## SrZrO3 (strontium zirconium oxide) (Pm-3m), pressure: 20 GPa
DFT (PBE) results
atomic volume: 13.1 Å^3/atom
measured: SrZrO3 (Pnma) at ambient pressure: volume 13.79 Å³/atom (diffraction)